crystal, symmetry, system, functional, remark, calculated band gap [eV], measured
double perovskite barium gadolinium niobate, No. 87, -, PBE+D3, -, 2.91, -
monazite-type strontium chromate, -, -, hybrid DFT (HSE06), -, 4.43, "optical gap 2.45 eV (taken as an indirect gap, at an unstated temperature, by optical absorption, on a single crystal)"
brunogeierite (iron orthogermanate), -, DFT+U geometry obtained with the r2SCAN functional, hybrid DFT (HSE06), -, 2.14, "optical gap 2.3 eV (spinel, single crystal, approximate, optical absorption edge)"
KZn4(BO3)3, No. 13, -, SCAN, -, 3.36, -
tetrapotassium hexaniobate, No. 33, -, revPBE+D3, -, 2.91, band gap 3.4 eV (layered structure)
skutterudite EuOs4Sb12, -, -, HSE06+D3, -, 0.34, -
half-Heusler YNiSb, -, r²SCAN-relaxed geometry, HLE17, -, 0.20, -
Bi2O2Se, I4/mmm, -, MS2, -, 0.59, -
Tl2Cu2SnS4, Ibam, on the r2SCAN structure, LAK, -, 0.58, band gap 1.4 eV (powder)
chromium(II) chloride, No. 58, -, r2SCAN-L, -, 1.43, -
rock-salt BaO, Fm-3m, on the r2SCAN structure, HISS, -, 3.89, band gap 4.2 eV (single crystal)
cristobalite-type BPO4, I-4, on the r2SCAN structure, hybrid DFT (HSE06), -, 9.52, -
lithium trihydrogen selenite, No. 7, r²SCAN-relaxed geometry, r2SCAN0, -, 6.88, "optical gap 4.9 eV (single crystal, 293 K, optical absorption edge)"
rhombohedral Bi2Te3, R-3m, -, DFT (r2SCAN), -, 0.90, "band gap 0.13 eV (rhombohedral tetradymite, earlier experiments)"
Na6Si3OS8, No. 14, r²SCAN-relaxed geometry, PBE0, -, 5.30, Na6Si3OS8 (monoclinic): band gap 3.57 eV
monoclinic sodium antimony disulfide, -, r²SCAN-relaxed geometry, DD-RSH-CAM with spin-orbit coupling, -, 1.77, "optical gap 1.73 eV (at room temperature, by diffuse reflectance, on a powder)"
SrHI3O9, No. 14, -, B3LYP, -, 5.07, -
K3NaSn3Se8, No. 125, -, "HSE06, corrected for spin-orbit coupling", -, 2.37, K3NaSn3Se8 (tetragonal): band gap 2.2 eV
ilmenite-type magnesium titanate, -, r²SCAN-relaxed geometry, HISS, -, 6.11, band gap 3.7 eV (298 K)
Cs3Cu2I5, No. 62, -, B3LYP, -, 3.89, band gap 3.8 eV (single crystal)
K3SmAs2S8, No. 15, -, PBE0, 4f levels left out, 3.64, band gap 2.2 eV (UV/vis/NIR spectroscopy)
bismuth tellurochloride, No. 186, -, SCAN, -, 1.40, "band gap 0.77 eV (an absorption edge that doping may raise slightly, at 5 K, by infrared transmission, on thin flakes)"
natrotantite (Na2Ta4O11), -, -, r2SCAN+D3, -, 4.04, "band gap 4.1 eV (powder, UV-vis diffuse reflectance)"
silver tungstate, No. 34, -, DFT (PBEsol), -, 1.58, "optical gap 3.22 eV (at an unstated temperature, on a commercial sample)"